Computed values

With HSE06 hybrid DFT, we obtain for MgAgAlSe3 (Cm) (-2% uniaxial strain along [010]) a volume of 25.1 Å³ per atom.

With DFT-LDA, we obtain for tetragonal CuNi3Pt4 (P4/mmm) (under uniaxial strain of +3% in the [001] direction) a volume of 12.7 Å³ per atom.

With DFT-LDA, we obtain for InGaMgO4 (R3m) (-1.6% biaxial strain in the (0001) plane) a strain energy of 5.883 meV atom⁻¹ and an average in-plane stress (σxx + σyy)/2 (tensile > 0) of -5.025 GPa.

As measured, unstrained AuCl3 (P21/c) has a volume of 26.81 Å³/atom (diffraction). Calculations on AuCl3 (P21/c) (+2.25% biaxial strain in the (001) plane) with PET-MAD-S 1.6+D3(BJ) (machine-learned potential) yield a volume of 26.1 Å³ per atom.

With MACE-MPA-0 (machine-learned potential), we obtain for La4VP2Se (P2/m) (remark: not the ground state) a lowest optical-branch frequency at the BZ center (negative for an imaginary mode) of 17.40 cm-1.

Calculations on trigonal Sn4Te10V (P-3m1) (-3% strain along the [11-20] axis, no transverse cell relaxation) with HISS yield a max. atomic spin moment ms of 2.235 Bohr magnetons.

Calculations on SnGeSe2 (Pm) with r2SCAN+rVV10 (remark: doubtful) yield an electron band mass of 0.33 m_0.

With r2SCAN meta-GGA, we obtain for hexagonal As2BaZr (P6_3/mmc) (ε_biax = -0.5% in the (10-10) plane) a unit-cell edge length c of 14.74 Å, a ρ of 5.894 g/cm^3, an average nearest-neighbor distance of 2.893 Å, a d_min(As–first shell) of 2.780 Å, a maximum first-shell bond length around arsenic of 2.788 Å and an ε⊥ (normal to the (10-10) plane) of 0.418 %.

Calculations on tetragonal CuK5O2Te (P4/mmm) with MACE-MPA-0 (machine-learned potential) (remark: without LO-TO splitting) yield a highest phonon wavenumber at q = 0 (without LO–TO splitting) of 627 cm-1.

Calculations on Nb4CrMn3 (P4/mmm) with PET-OMat-S (machine-learned potential) yield a B0 of 204 GPa.

Calculations on tetragonal CuFeNiPt (I-4m2) with DFT (PBEsol) yield a magnetization M of 0.97 μ_B/atom.

With DFT-LDA, we obtain for trigonal AlGa3Se3Te (P3m1) (ε_biax = +0.5% in the (0001) plane) a calculated band gap of 0.38 eV.

Calculations on triclinic Fe2LaO12Sr3Ta2 (P1) (treated as non-magnetic) with BEEF-vdW (remark: doubtful: it includes the strain energy of another functional's geometry) yield an energy relative to the ferromagnetically initialized state of 730.4 meV per Fe atom.

With HISS, we obtain for cubic Cl6CsV (F-43m) a calculated band gap of 2.64 eV.

Calculations on rhombohedral C4OSn5 (R-3m) with optB88-vdW (remark: doubtful: it includes the strain energy of another functional's geometry) yield an E_f of 0.71 eV/atom.

Calculations on monoclinic NbTa2V4W2 (C2/m) (at the lattice parameters of Ta2NbW2Mo4) with r2SCAN meta-GGA yield a mean density of states in a window of roughly ±0.2 eV centred on EF of 1.326 states/eV per atom.

With r2SCAN meta-GGA, we obtain for LiPd2Zn (Fm-3m) a volume of 13.4 Å³ per atom.

Calculations on orthorhombic BTe (Fmm2) with DFT-LDA (remark: doubtful) yield a hole eff. mass (directional harmonic avg.) of 0.286 m_0.

Calculations on trigonal MoS4Se2Sn2 (P-3m1) with HSE06 hybrid DFT yield a calculated band gap of 0.00 eV.

With HSE03+SOC, we obtain for triclinic C4H5N3S (P-1) (remark: doubtful) a hole eff. mass (directional harmonic avg.) of 3.873 m_0.

Calculations on orthorhombic Co4GeLa2N2Si (Amm2) (FM ordering) with BEEF-vdW yield a magnetization M of 0.18 μ_B/atom.

Calculations on cubic IrNbSi (F-43m) (at the lattice parameters of NbIrGe) with r2SCAN meta-GGA yield a Voigt-Reuss-Hill Poisson ratio ν_VRH of 0.298, a polycrystalline longitudinal sound velocity of 5.591 km/s, a speed of sound (shear waves, polycrystal) of 2.999 km/s and a θD from the mean sound velocity of 381.3 K.

Experiment gives ZrSe3 (ZrSe3 type, P21/m) at ambient pressure an optical gap of 1.25 eV. With HSE06+D3(BJ), we obtain for ZrSe3 (Cmcm) (at 1 GPa) a calculated band gap of 0.89 eV.

With HSE06 hybrid DFT, we obtain for tetragonal C4CsCu2K (P4/mmm) (ε_biax = +1.5% in the (001) plane) a calculated minimum direct band gap of 3.152 eV.